First-principles data

Calculations on the (010) facet of InGaS₃ (indium gallium sulfide) in Cc (6.7 Å thick film) with AM05 yield an E_vac − E_CBM of 4.51 eV.

With PBE, we obtain for a sheet of Ge2Sc2S5 in P-3m1 (1 layer) an E_vac − E_CBM of 5.03 eV.

With revTPSS, we obtain for the (110) facet of ferroelectric sodium nitrite (6.1 Å thick film) an E_vac − E_CBM of 2.79 eV.

Calculations on the (110) facet of thortveitite-type indium pyrosilicate (15.6 Å thick film) with PBE yield an E_vac − E_CBM of 4.86 eV.

With WC, we obtain for the (110) surface of SnGeTe2 in P4/mmm (12.2 Å film) an E_vac − E_CBM of 3.87 eV.

Calculations on the (100) facet of dicesium trisulfide in Cmc2₁ (11.4 Å thick film) with PBEsol yield an E_vac − E_CBM of 2.83 eV.

With HSE06, we obtain for a 2D sheet of Al₅InGa₂Se₈ (aluminum indium gallium selenide) (remark: doubtful) an E_vac − E_CBM of 3.57 eV.

With LDA, we obtain for a 2D sheet of plumbous bromide in Cmce (N = 4 layers) an E_vac − E_CBM of 4.54 eV.

With PBE, we obtain for the (0001) facet of elemental tin in P6₃/mmc (H-capped slab of thickness 3.8 Å) an E_vac − E_CBM of 4.54 eV.

With PBE+rVV10L+U, we obtain for a sheet of CrCl3 an E_vac − E_CBM of 4.63 eV.

With optB86b-vdW, we obtain for the (010) surface of SiGe3 in Imm2 (13.1 Å film, hydrogen-capped) an E_vac − E_CBM of 4.11 eV.

Calculations on the (100) facet of β-AlGaO₃ (17.7 Å thick film) with PBE0@PBE yield an E_vac − E_CBM of 3.08 eV.

Calculations on a 2D sheet of Mo₃S₂SeTe₃ with WC (remark: doubtful) yield an E_vac − E_CBM of 4.14 eV.

With PBE+D3(BJ), we obtain for the (110) facet of zinc blende aluminium nitride (9.3 Å thick film) an E_vac − E_CBM of 3.13 eV. In experiments on AlN (phase not stated), the electron affinity is 1.9 eV (clean surface, approximate).

With r2SCAN, we obtain for a 2D sheet of GeSb₄SnTe₈ in P2/m (1 layer thick) an E_vac − E_CBM of 4.12 eV.

Calculations on a 2D sheet of Bi₂Sb₂SeTe₅ with LDA yield an E_vac − E_CBM of 4.58 eV.

Calculations on the (0001) surface of trigonal Te in P3121 (6.0 Å film) with BLYP yield an E_vac − E_CBM of 4.55 eV. When Te (P3121) is measured, the electron affinity is 4.6 eV.

With RPBE, we obtain for the (112̄0) facet of As₂O₆Pb in P3̄1m (5.0 Å thick film) an E_vac − E_CBM of 3.38 eV.

Calculations on the (112̄0) facet of CsCd₄As₃ (cesium cadmium arsenide) in R3̄m (6.7 Å thick film) with r2SCAN yield an E_vac − E_CBM of 3.81 eV.

Calculations on the (100) facet of Pb₅S₄Se in C2/m (12.3 Å thick film) with PW91 yield an E_vac − E_CBM of 3.84 eV.

With PBEsol+D3, we obtain for a sheet of InS in C2/m (3 layers) an E_vac − E_CBM of 3.97 eV.

Calculations on the (112̄0) facet of Y₂Sc₂Si₃ (yttrium scandium silicide) in P6̄m2 (4.7 Å thick film) with PBE yield an E_vac − E_CBM of 2.78 eV.

Calculations on the (110) facet of sphalerite (zinc monosulfide) (7.7 Å thick film) with LDA yield an E_vac − E_CBM of 3.92 eV. Experiment gives it an electron affinity of 3.8 eV ((110) face, photoemission ionisation energy minus band gap).

Calculations on a 2D sheet of ZrSnS₄ (zirconium tin sulfide) in P2/m (1 layer thick) with HSE03 yield an E_vac − E_CBM of 6.13 eV.

Calculations on the (100) surface of InGa2Sb3 in I-4m2 (4.4 Å film) with PBEsol+D3 yield an E_vac − E_CBM of 3.80 eV.

With r2SCAN, we obtain for a 2D sheet of epsilon-indium(II) selenide (N = 2 layers) an E_vac − E_CBM of 4.48 eV. Experimentally, InSe (layered, R3m) has an electron affinity of 4.45 eV (few layers).

Calculations on the (112̄0) facet of AgClGaSb in R3m (8.7 Å thick film) with PBE+rVV10L yield an E_vac − E_CBM of 3.76 eV.

Calculations on the (010) facet of GaAl₄As₅ (gallium aluminum arsenide) in Imm2 (10.1 Å thick film) with rSCAN yield an E_vac − E_CBM of 4.48 eV.

With HSE06@PBE, we obtain for a 2D sheet of germanium monophosphide in C2/m (N = 2 layers) an E_vac − E_CBM of 3.90 eV.

With PBE+D3(BJ), we obtain for a 2D sheet of Hf₂ZrS₆ (hafnium zirconium sulfide) in P3̄1m (N = 4 layers) an E_vac − E_CBM of 5.31 eV.

With r2SCAN, we obtain for the (010) facet of Al₃AsP₂ in Imm2 (17.8 Å thick film) an E_vac − E_CBM of 4.42 eV.

With PBE+D3(BJ), we obtain for the (0001) facet of tin(IV) oxide in P3₁21 (8.3 Å thick film) an E_vac − E_CBM of 5.44 eV. Measurements on SnO2 (P42/mnm) find an electron affinity of 4.8 eV.